Calculated properties

formula	space group	case	functional	remark	result	experimental value
ordered MnAu5Al0.5In0.5	No. 139	spin polarization neglected	DFT (PBEsol)	-	D(E) averaged from about 0.4 eV below to about 0.4 eV above EF 1.324 states/eV per atom; energy difference ΔE with respect to the ferromagnetically initialised state 1997 meV per Mn atom	-
Y6OsO12	R-3	-	r2SCAN meta-GGA	-	D(E) averaged from about 0.4 eV below to about 0.4 eV above EF 0.192 states/eV per atom; electron spin polarization in an energy window around EF 99.88 %; largest single-site spin moment (m_max) 1.479 μ_B	-
Al8 Ir1 Rh5	No. 10	(001) plane strained biaxially by -1.5%	r2SCAN meta-GGA	-	D(E) averaged from about 0.4 eV below to about 0.4 eV above EF 0.394 states/eV per atom; average in-plane stress (σxx + σyy)/2 (tensile > 0) -4.854 GPa	-
Mo1 Ru1 Si1	No. 62	-	HSE06 hybrid DFT	-	D(E) averaged from about 0.4 eV below to about 0.4 eV above EF 0.443 states/eV per atom	-
C1 Cr1 N2 V2	No. 69	-	DFT-LDA	-	D(E) averaged from about 0.4 eV below to about 0.4 eV above EF 0.778 states/eV per atom; largest single-site spin moment (m_max) 1.139 μ_B	-
VIrGe	P-42m	-	GAM	-	D(E) averaged from about 0.4 eV below to about 0.4 eV above EF 0.592 states/eV per atom	-
Ge3 Zr5	No. 193	at 6 gigapascals	r2SCAN meta-GGA	-	D(E) averaged from about 0.4 eV below to about 0.4 eV above EF 0.467 states/eV per atom	-
As1 Ir1 Zr1	No. 131	-	optB88-vdW	-	D(E) averaged from about 0.4 eV below to about 0.4 eV above EF 0.631 states/eV per atom	-
Hf3Nb3Ru4Ir2	P4/mmm	-	r2SCAN+rVV10	-	D(E) averaged from about 0.4 eV below to about 0.4 eV above EF 0.910 states/eV per atom	-
B2 Mn1	No. 191	-	SOGGA11	-	D(E) averaged from about 0.4 eV below to about 0.4 eV above EF 0.309 states/eV per atom; largest single-site spin moment (m_max) 2.471 μ_B; MCA energy (positive for easy-axis anisotropy) -0.015 meV/atom; magnetocrystalline anisotropy constant K (K > 0 for an easy axis) -0.304 MJ/m³; element-resolved orbital moment for the most magnetic element 0.007 μ_B	ordered moment = 2.6 μB (for Mn, by neutron diffraction)
Al1 Ga2 Hf6 N3	No. 12	-	HSE06 hybrid DFT	-	D(E) averaged from about 0.4 eV below to about 0.4 eV above EF 0.287 states/eV per atom	-
Co6 Si4 Ti1	No. 187	at 2 gigapascals	DFT (PBEsol)	-	D(E) averaged from about 0.4 eV below to about 0.4 eV above EF 0.750 states/eV per atom	-
Co1 Ni1 Pd2 Si4	No. 6	-	r2SCAN+rVV10	-	D(E) averaged from about 0.4 eV below to about 0.4 eV above EF 0.268 states/eV per atom	-
orthorhombic MnAl6	-	-2.25% strain along [001], no Poisson relaxation	r2SCAN meta-GGA	-	D(E) averaged from about 0.4 eV below to about 0.4 eV above EF 0.311 states/eV per atom; energy difference ΔE with respect to the unstrained lattice 4.631 meV/atom; σ_uniaxial (tensile > 0) -4.575 GPa	-
TaHfC2	C2/m	-	DFT-LDA	-	D(E) averaged from about 0.4 eV below to about 0.4 eV above EF 0.268 states/eV per atom	-
C4 Ge2 Pb3 Sn3	No. 156	at 1 gigapascals	HSE06 hybrid DFT	-	D(E) averaged from about 0.4 eV below to about 0.4 eV above EF 0.135 states/eV per atom	-
S5 Sb6 Se1	No. 1	at 1 gigapascals	rev-vdW-DF2	-	D(E) averaged from about 0.4 eV below to about 0.4 eV above EF 0.187 states/eV per atom	-
Nb2 Pt1 V2	No. 6	ordered Pm structure with 52% unlike-atom pairs	TASK	-	D(E) averaged from about 0.4 eV below to about 0.4 eV above EF 0.982 states/eV per atom	-
Cl2 Ni1 O2 Sr2	No. 139	alternating spin-up and spin-down (101) planes	DFT (PBEsol)	-	D(E) averaged from about 0.4 eV below to about 0.4 eV above EF 0.513 states/eV per atom; largest single-site spin moment (m_max) 0.383 μ_B; total energy relative to the FM-initialised calculation 10.29 meV per Ni atom	-
Co1 Ni4 Si10	No. 12	-1% uniaxial deformation along [001]	DFT-LDA	-	D(E) averaged from about 0.4 eV below to about 0.4 eV above EF 0.231 states/eV per atom	-
Al2 Cu1 Ir2 Mn1 Zr2	No. 42	-	optB88-vdW	-	D(E) averaged from about 0.4 eV below to about 0.4 eV above EF 0.531 states/eV per atom	-
Co5 Cr1 Ti6	No. 65	-	r2SCAN meta-GGA	-	D(E) averaged from about 0.4 eV below to about 0.4 eV above EF 0.596 states/eV per atom; electron spin polarization in an energy window around EF 46.72 %; Voigt–Reuss–Hill shear modulus 85.63 GPa; Hill-averaged Young's modulus 218.2 GPa; largest single-site spin moment (m_max) 1.270 μ_B; ν_VRH 0.274	-
Ir7 Nb5	No. 25	at 12 gigapascals	DFT-LDA	doubtful: the average over energy may be far from the value at the Fermi level itself, and can even change the other way	D(E) averaged from about 0.4 eV below to about 0.4 eV above EF 0.792 states/eV per atom	-
UCu2Si2	I4/mmm	-	optB88-vdW+SOC	-	D(E) averaged from about 0.4 eV below to about 0.4 eV above EF 1.186 states/eV per atom; largest single-site spin moment (m_max) 1.800 μ_B; largest orbital moment magnitude on any atom 2.184 μ_B	ordered moment = 2 μB (for U, neutron powder diffraction)
Co2 Cr1	No. 62	lattice parameters set to CrRh2 values	r2SCAN meta-GGA	doubtful: the cells may be in different spin or electronic states, so their differences needn't come from the stated change	D(E) averaged from about 0.4 eV below to about 0.4 eV above EF 1.226 states/eV per atom	-
Ti3CoS6	R3	R3 order with 45% unlike pairs	DFT (PBEsol)	-	D(E) averaged from about 0.4 eV below to about 0.4 eV above EF 0.615 states/eV per atom; electron spin polarization in an energy window around EF 14.35 %; largest single-site spin moment (m_max) 1.267 μ_B; E − E(R-3 ordering) 71.25 meV/atom	-
Ag3 Al4 Cu6 Rh3	No. 8	-	r2SCAN meta-GGA	-	D(E) averaged from about 0.4 eV below to about 0.4 eV above EF 0.291 states/eV per atom; Voigt–Reuss–Hill shear modulus 50.59 GPa; Hill-averaged Young's modulus 136.5 GPa; ν_VRH 0.349; isotropic aggregate VP 5.059 km/s; polycrystalline shear wave velocity 2.436 km/s	-
Au1 Pd5 Sn3	No. 193	at 7.5 gigapascals	HSE06 hybrid DFT	-	D(E) averaged from about 0.4 eV below to about 0.4 eV above EF 0.239 states/eV per atom	-
Au1 Cu1 In2 Pd6	No. 2	-	HSEsol+SOC	-	D(E) averaged from about 0.4 eV below to about 0.4 eV above EF 0.282 states/eV per atom	-
Co6 Ge4 Si2 Zr1	No. 187	(0001) plane strained biaxially by +3%	DFT-LDA	-	D(E) averaged from about 0.4 eV below to about 0.4 eV above EF 0.724 states/eV per atom	-
Cr1 Mg1 Ru2 Zn1	No. 59	-	r2SCAN+SOC	-	D(E) averaged from about 0.4 eV below to about 0.4 eV above EF 0.683 states/eV per atom	-
Au1 Ni1 Pt1 Zn1	No. 123	FM	LAK	-	D(E) averaged from about 0.4 eV below to about 0.4 eV above EF 0.615 states/eV per atom; electron spin polarization in an energy window around EF -58.23 %; largest single-site spin moment (m_max) 0.709 μ_B	-